compound	space group	system	functional	result	observed
Mo5O12	Ia-3d	-	r2SCAN+U	shear modulus 24 GPa; Young's modulus 62 GPa	-
IrPt3Sb4	P-3m1	-	DFT (r2SCAN)	shear modulus 38 GPa; Young's modulus 105 GPa	-
CsLaPd4Si4	P4/mmm	(001) surface	DFT (r2SCAN)	surface energy 0.32 J/m²	-
Ga3AlO6	Ia-3	-	DFT (r2SCAN)	volume 9.7 Å³ per atom	-
Ta5NbIr4Pt2Al4Sb2	C2	-	hybrid DFT (HSE06)	theoretical least direct gap 0.31 eV; theoretical band gap with spin-orbit coupling 0.35 eV	-
CoNiSi2	P2_1	-	a learned potential	height above the crystal of the lowest other structure that a search finds, as a learned potential, and not DFT, relaxes both 54 meV per atom	-
α-quartz-type GaAsO4	P3121	-	r2SCAN+rVV10	density-of-states mass of the electrons 0.42 mₑ; density-of-states mass of the holes 26.44 mₑ; electrons' least distance to the next band, among the states near their edge 1.36 eV; electron mass in the lightest direction 0.39 mₑ; electron mass in the heaviest direction 0.44 mₑ; distance from the electrons' edge to the other spin's 0.00 eV	-
GaAl3O6	Pc	-	hybrid DFT (HSE06)	theoretical band gap 6.26 eV	GaAl3O6 (alloy, R-3c): band gap = 7.88 eV (film, XPS energy-loss onset)
Mg7Fe2O9	C2	-	r2SCAN+U	largest atomic moment 3.39 μB; magnetisation 0.00 T; lead of parallel spins over the best other order -29 meV per magnetic atom	-
LiAgCu2I4	I-42m	(110) facet	DFT (r2SCAN)	surface energy 0.13 J/m²	-
Ba3Sn2O7	I4/mmm	-	DFT (r2SCAN)	electronic permittivity by r2SCAN 4.12	-
V4AlC3 MAX phase	P6_3/mmc	-	DFT (r2SCAN)	density 5.33 g/cm³; energy above competing phases 13 meV/atom; cohesive energy 6.25 eV/atom; states at Fermi level 0.39 per eV per atom	density = 5.16 g/cm³ (theoretical density from lattice parameters)
NdCoSi	P4/nmm	-	r2SCAN+rVV10	bulk modulus 74 GPa	-
Ta3Nb2S2	I4/mmm	-	DFT (r2SCAN)	volume 17.4 Å³ per atom	-
InGaO3	R-3	ion: Cu, by: interstitial, directions: 1	a search for hops corrected in HSE06 (with a learned potential, which alone relaxed some or all structures)	migration barrier for interstitial Cu along the easiest path, by HSE06 1.53 eV	-
CrMo2O6	P4_2/mnm	-	r2SCAN+U	largest atomic moment 2.45 μB; magnetisation 0.71 T; lead of parallel spins over the best other order 31 meV per magnetic atom	-